First-principles data

| compound | space group | case | measured | functional | remark | result |
|---|---|---|---|---|---|---|
| W5Mo2 | #69 | +1.5% biaxial strain in the (001) plane | - | GGA-PBE | - | volume 16.3 Å³ per atom |
| Ge3Si3C | Cm | -1% uniaxial strain along [001] | - | GGA-PBEsol | - | volume 17.9 Å³ per atom |
| C | Ia-3 | +2.4% biaxial strain in the (110) plane | - | Tersoff (force field) | - | energy relative to the unstrained cell 18.70 meV/atom; mean in-plane stress, positive in tension 21.99 GPa |
| GeAs2S2Te2 | #160 | - | - | DFT-LDA | - | volume 22.1 Å³ per atom |
| GeZrO3 | #38 | - | - | PW91 | doubtful: it includes the strain energy of another functional's geometry | formation energy -2.40 eV per atom |
| NbMo3 | #65 | - | - | DFT-LDA | - | density of states within about 0.2 eV of the Fermi level 0.497 states/eV per atom; mean Fermi velocity 7.129 10⁵ m/s |
| HfSn2GeO8 | #35 | -1.5% uniaxial strain along [100] | - | r²SCAN | - | hole mass (harmonic mean over directions) 1.576 m_e |
| SiGe | Pmma | - | - | PET-OMAD-S (machine-learned potential) | - | shear modulus (Hill average) 45.08 GPa; Young's modulus (Hill average) 113.0 GPa |
| pyrite-type PtSb2 | - | - | - | DFT-LDA | - | density of states within about 0.4 eV of the Fermi level 0.191 states/eV per atom |
| HfGeSi2O8 | Pm | - | - | optB86b-vdW | - | electron effective mass 0.60 electron masses |
| Gd5Ga3B | #193 | - | - | PBE+U | - | largest spin moment on one atom 7.020 μB |
| Ge3C | #8 | - | - | PET-OMat-S (machine-learned potential) | without LO-TO splitting | highest zone-center phonon 846 cm⁻¹ |
| monoclinic KO3Cl | - | - | volume = 17.05 Å³/atom (diffraction) | MACE-MPA-0 (machine-learned potential) | - | volume 19.1 Å³ per atom |
| La5Pb3 | P63/mcm | - | formation enthalpy = -577 kJ/mol (300 K, direct isoperibol calorimetry) | PBE+D3(BJ) | - | formation energy -0.57 eV per atom |
| B3N2P | Imm2 | -0.8% uniaxial strain along [100] | - | GFN1-xTB (tight binding) | doubtful | hole mass (harmonic mean over directions) 0.474 m_e |
| InVO4 | #65 | - | - | GGA-PBE | - | electron effective mass 0.81 electron masses |